| crystal | space group | case | method | remark | result | lab value |
|---|---|---|---|---|---|---|
| YScIn₂N₄ | P4/mmm, tetragonal | biaxial ε∥ = +3.6%, (001) plane | MS-PBEl | - | strain energy per atom 27.00 meV per atom; half-trace of the in-plane stress tensor (compression negative) 9.159 GPa | - |
| Ba₂SrCaO₄ | P2/m, monoclinic | - | MACE-MPA-0+D3(BJ) (machine-learned potential) | - | mean atomic volume 18.2 Å³ per atom | - |
| Zn₂ZrN₂ | P3̄m1, trigonal | using the Mg₂ZrN₂ cell parameters | HISS | - | calculated band-gap energy 0.00 eV | - |
| SrO2 | Immm | - | MACE-MPA-0 (machine-learned potential) | without LO-TO splitting | top zone-centre optical mode 849 1/cm | SrO2 (I4/mmm): highest zone-centre phonon = 865 cm⁻¹ (powder, Raman) |